Calculated properties

Compound	Space group	Case	lab value	Method	Remark	Result
tetragonal PtSi	P4/nmm, #129	-	-	LDA	-	density of states within about 0.4 eV of the Fermi level 0.161 states/eV per atom
NbTiZnIn	P4mm	-	-	r²SCAN	-	energy of formation -0.17 eV/atom
tetragonal HfZrSn	I4mm, #107	-	-	r²SCAN	-	density 9.733 g/cm³; mean distance to the nearest neighbour 3.053 Å; lattice constant a 3.692 Å; lattice constant c 9.722 Å; mean distance from the Zr site to its 10 nearest neighbours 3.112 Å
C11b Zr₂Pd	-	-	volume 19.87 Å³/atom (diffraction)	HSE06	-	volume 20.0 Å³/atom
ZrGeO4	I41/amd	-	ZrGeO4 (I41/a): bulk modulus 238 GPa	r²SCAN	-	bulk modulus 212 GPa
ZrNbSi2As2	P4mm	-	-	HSE06	-	density of states within about 0.2 eV of the Fermi level 0.210 states/eV per atom
IrAg3	Pm-3m	-	-	PBEsol	-	phonon-limited resistivity at 300 K 8.8 μΩ cm
tetragonal TiGeO₄	I4̄m2, #119	-	-	PBEsol	-	static permittivity 17.2
monoclinic Cu₂Te₂Se	C2/m, #12	at the lattice parameters of Ag₂Te₂Se	-	SCAN+rVV10	doubtful: the cell isn't fully relaxed	density of states within about 0.2 eV of the Fermi level 0.684 states/eV per atom
CsCl-type TiCo	-	+2.25% shear, axes [001] and [110]	-	r2SCAN+rVV10	-	net moment 0.43 μB/atom
tetragonal CaYSb	P4/nmm, #129	-	-	PBEsol	-	Poisson's ratio (Hill average) 0.237; longitudinal speed of sound in a polycrystal 4.287 km/s; transverse speed of sound in a polycrystal 2.516 km/s; elastic Debye temperature 270.4 K
monoclinic RhNiAl₂	Cm, #8	-	-	TPSS	doubtful: it includes the strain energy of another functional's geometry	energy of formation -0.74 eV/atom
trigonal In₄N₂PSb	P3m1, #156	under biaxial strain of -3% in the (0001) plane, other dimensions fixed	-	PBEsol	without LO-TO splitting	top optical phonon 506 cm-1
tetragonal MoRu₂Cu	P4/mmm, #123	-	-	mBEEF	-	volume 13.5 Å³/atom
triclinic BaCu₂GeS₃Se	P1, #1	ε_biax = -1% in the (100) plane	-	r2SCAN+D3(BJ)	-	calculated smallest direct gap 0.933 eV
In3Al2PSb4	R3m	+3% biaxial strain in the (0001) plane, other dimensions held	-	r²SCAN	without LO-TO splitting	top optical phonon 402 cm-1